Simulation summary

With vdW-DF-cx, we obtain for Ag₂AuRuLu₄ in R3̄m, no. 166 a mean density of states in a window of roughly ±0.2 eV centred on EF of 0.552 states/eV per atom.
Calculations on ordered Ge₀.₂₅Si₀.₇₅ in P2/m, no. 10 ((100) biaxial strain, ε = -0.8%) with SevenNet-0 (machine-learned potential) yield an E(ε) − E(0) of 1.338 meV atom⁻¹ and a direction-averaged in-plane stress σip (positive for tension) of -1.275 GPa.
Calculations on Al₂EuSi₂ in P3̄m1, no. 164 (lattice fixed to that of CaAl₂Si₂) with PBE yield a magnetic moment per atom of 1.37 μ_B/atom. As measured, unstrained Al2EuSi2 (P-3m1) has a saturation moment per atom of 1.4 μB (single crystal, in a saturating field, 2 K, SQUID magnetisation).
Calculations on Sc₅GaN₆ in Amm2, no. 38 (-1.5% biaxial strain in (001), no Poisson relaxation) with GLLB-SC yield a theoretical smallest valence-to-conduction band gap at the same k-point of 2.805 eV.
With RPBE, we obtain for Cu3Au-type ZnPt₃ (remark: doubtful: it includes the strain energy of another functional's geometry) a ΔEf of -0.36 eV/atom.
Calculations on B2 PdBe in Pm3̄m, no. 221 with PBEsol yield a volume per atom of 11.0 A^3/atom. In experiments on PdBe (Pm-3m), the volume is 11.13 Å³/atom (diffraction).
Calculations on Bi₂Te₃ in Pnma, no. 62 with RPBE yield a theoretical smallest valence-to-conduction band gap at the same k-point of 0.756 eV. As measured, Bi2Te3 (R-3m) has a smallest direct gap of 0.18 eV.
Calculations on ordered Mg₀.₂₅Zn₀.₇₅O in P3m1, no. 156 (uniaxial strain ε = +2% along [0001]) with GW (G0W0@PBE) yield a theoretical bandgap of 2.46 eV. As measured, Mg0.25Zn0.75O (alloy, P63mc) has a band gap of 3.83 eV (film, optical absorption).
Calculations on Sr2AlBiO6 in Fm-3m (at 9 GPa) with PBEsol yield a volume per atom of 11.9 A^3/atom.
With LDA, we obtain for ordered W₀.₅Mo₀.₅STe in P6̄m2, no. 187 ((101̄0) biaxial strain, ε = -0.8%) a theoretical bandgap of 0.00 eV.
With PBE, we obtain for Y₂LiSi₂ in P4/mbm, no. 127 a volume per atom of 21.4 A^3/atom.
Calculations on NiCoFe in Amm2, no. 38 with PBEsol yield a length of lattice vector a of 4.044 Å, a lattice parameter b of 2.451 Å, a c lattice constant of 12.88 Å, a theoretical density of 9.028 g/cm^3, a mean nearest-neighbour (NN) spacing of 2.450 Å and a minimum first-shell coordination distance d_min of Ni of 2.447 Å.